Calculated properties

crystal & space group & case & theory & remark & result & expt. \\
\hline
monoclinic Sn$_{7}$Ge$_{5}$Pb$_{2}$ & Cm & - & AM05 & - & density of states within about 0.4 eV of the Fermi energy 0.116 states/eV per atom & - \\
YTi2As3 & I4/mmm & - & SevenNet-l3i5 (machine-learned potential) & without LO-TO splitting & highest-frequency Γ mode without LO–TO splitting 249 cm-1 & - \\
rhombohedral NaGeP & R3m & - & r²SCAN & - & electron band mass 0.29 mₑ & - \\
WNi3 & P4/mmm & - & GGA-PBEsol & - & ΔE$_{f}$ 0.04 eV per atom & - \\
triclinic C$_{3}$H$_{5}$N$_{9}$ & P-1 & (001) in-plane biaxial strain of -1% & HSE06+D3 & - & theoretical min. direct gap 4.798 eV; strain energy E$_{s}$ 0.430 meV/atom; average of the two in-plane principal stresses (tension taken as positive) -0.413 GPa & - \\
Co3Ni4 & I4/mmm & at 6 GPa & GGA-PBEsol & - & atomic volume 10.1 Å³ per atom & - \\
monoclinic In$_{3}$Al$_{2}$As$_{2}$Sb$_{3}$ & Cm & (001) in-plane biaxial strain of +2% & HSEsol & - & theoretical min. direct gap 0.637 eV & - \\
rhombohedral InGaMgO$_{4}$ & R3m & (0001) in-plane biaxial strain of +1.6% & PET-OMAD-S+D3(BJ) (machine-learned potential) & - & strain energy E$_{s}$ 4.869 meV/atom; average of the two in-plane principal stresses (tension taken as positive) 4.181 GPa & - \\
orthorhombic Fe$_{2}$AlGe & Pmmm & P4/mmm ordered phase, 33% dissimilar pairs & PET-OMat-S (machine-learned potential) & - & energy difference ΔE with respect to the P4/mmm arrangement having 67% dissimilar-atom pairs 4.522 meV/atom & - \\
triclinic Rb$_{2}$K$_{2}$Ag$_{2}$AsP & P1 & P1 ordered phase, 50% dissimilar pairs & MACE-MPA-0 (machine-learned potential) & - & ΔE$_{f}$ -0.35 eV per atom & - \\
trigonal BaMgAg$_{2}$V$_{2}$O$_{8}$ & P-3 & - & r²SCAN & - & theoretical energy gap 3.19 eV & - \\
trigonal B$_{2}$PAs & P3m1 & (0001) in-plane biaxial strain of -2.4% & GGA-PBEsol & - & unit-cell edge length a 3.194 Å; lattice parameter c 5.445 Å; D$_{calc}$ 4.403 g/cm3; average distance from each atom to its closest neighbor 1.965 Å; shortest B nearest-neighbour distance 1.954 Å; distance from B to its farthest first-shell neighbor 2.082 Å & - \\
tetragonal InGaAsSb & P4/mmm & external pressure of 1 GPa & HSE06 & - & density of states within about 0.2 eV of the Fermi energy 0.441 states/eV per atom; mean Fermi velocity ⟨v$_{F}$⟩ 9.719 10⁵ m/s & - \\
Ba2CdO6W & Fm-3m, No. 225 & keeping the Ba2MnWO6 lattice & GGA-PBEsol & - & theoretical energy gap 2.89 eV & - \\
monoclinic Mg$_{2}$SiO$_{4}$ & C2/m & - & r²SCAN & - & D$_{calc}$ 3.683 g/cm3; average distance from each atom to its closest neighbor 1.826 Å; unit-cell edge length a 10.07 Å; unit-cell parameter b 2.851 Å; lattice parameter c 5.065 Å; angle between the a and c axes of the conventional cell 119.3 ° & Mg2SiO4 (forsterite, Pnma): density 3.222 g/cm³ (298 K, specific gravity) \\
tetragonal Nb$_{5}$Mn$_{4}$Co & P4/mmm & - & r²SCAN & doubtful: it includes the strain energy of another functional's geometry & ΔE$_{f}$ -0.01 eV per atom & - \\
monoclinic InGa$_{2}$AlAs$_{4}$ & Pm & uniaxial strain ε = -0.75% along [100] & r²SCAN & - & unit-cell edge length a 7.019 Å; unit-cell parameter b 4.099 Å; lattice parameter c 7.079 Å; D$_{calc}$ 5.011 g/cm3; average distance from each atom to its closest neighbor 2.470 Å; shortest Ga nearest-neighbour distance 2.437 Å & - \\
tetragonal Sc$_{3}$Fe$_{2}$Cu & P4/mmm & - & MS-PBEl & - & density of states within about 0.2 eV of the Fermi energy 0.501 states/eV per atom & - \\
Ag2FeSnS4 & Fmm2 & - & PET-OMat-S (machine-learned potential) & - & ΔE$_{f}$ -0.25 eV per atom & Ag2FeSnS4 (I-42m): formation enthalpy -322.1 kJ/mol (298 K, solid-state EMF) \\
NbCrIr6 & P4/mmm & - & r²SCAN & - & atomic volume 14.4 Å³ per atom & - \\
rhombohedral Ga$_{3}$Al$_{2}$PSb$_{4}$ & R3m & - & MACE-MPA-0 (machine-learned potential) & - & Hill-averaged shear modulus G$_{H}$ 26.68 GPa; Hill-averaged Young's modulus 68.79 GPa; stiffness matrix element C11 94.52 GPa; stiffness matrix element C12 36.96 GPa; stiffness matrix element C13 30.19 GPa; stiffness matrix element C33 106.0 GPa & - \\
D022-type Ni$_{3}$Al & - & - & CHGNet 0.3.0 (machine-learned potential) & - & Hill-averaged shear modulus G$_{H}$ 40.63 GPa; Hill-averaged Young's modulus 113.3 GPa; stiffness matrix element C11 204.1 GPa; stiffness matrix element C12 162.6 GPa; stiffness matrix element C13 167.8 GPa; stiffness matrix element C33 203.2 GPa & Ni3Al (L1_2, Pm-3m): shear modulus 77.8 GPa; Ni3Al (Pm-3m): Young's modulus 203.1 GPa (polycrystal, 298 K) \\
melilite-type Ca$_{2}$MgSi$_{2}$O$_{7}$ & - & - & GGA-PBEsol & - & threshold energy for strong absorption (10 per micrometer) 5.789 eV; reflectance R at λ = 589 nm 7.750 %; refractive index n (λ = 589 nm) 1.772; extinction coefficient at 589 nm 0.000; refractive index n (λ = 193 nm) 2.201; extinction coefficient at 193 nm 0.222 & refractive index 1.65 (akermanite, at 589 nm, single value) \\
alpha-CF$_{4}$ & - & (001) in-plane biaxial strain of +1% & LDA & - & theoretical energy gap 9.04 eV & - \\
trigonal NbTiMoTe$_{6}$ & P3m1 & - & rev-vdW-DF2 & - & theoretical energy gap 0.00 eV & - \\
hexagonal W$_{2}$MoSe$_{6}$ & P-6m2 & (0001) in-plane biaxial strain of +0.75% & SCAN & - & directionally averaged hole effective mass (harmonic mean) 0.940 mₑ & - \\
monoclinic C$_{2}$H$_{6}$Hg & P2$_{1}$/c & external pressure of 1.5 GPa & HSE06+D3 & doubtful & directionally averaged hole effective mass (harmonic mean) 1.715 mₑ & - \\
ZrTiO4 & P21 & - & r²SCAN & - & theoretical energy gap 3.07 eV & ZrTiO4 (alloy, Pbcn): band gap 3.65 eV (diffuse reflectance at room temperature) \\
cubic AuIn$_{2}$ & Fm-3m & uniaxial strain ε = -1.5% along [111] & PET-MAD-S 1.6 (machine-learned potential) & - & strain energy E$_{s}$ 0.905 meV/atom; applied uniaxial stress (σ > 0 for tension) -0.786 GPa & - \\
monoclinic CuSnCl$_{3}$ & Pm & - & GGA-PBEsol & doubtful & directionally averaged hole effective mass (harmonic mean) 1.574 mₑ & - \\
orthorhombic ZrV$_{2}$N & Cmmm & external pressure of 15 GPa & r²SCAN & - & distance from Zr to its farthest first-shell neighbor 2.242 Å; volumetric strain -6.814 % & - \\
tetragonal HfPd & P4/nmm & - & r²SCAN & - & density of states within about 0.2 eV of the Fermi energy 0.757 states/eV per atom; mean Fermi velocity ⟨v$_{F}$⟩ 2.688 10⁵ m/s & - \\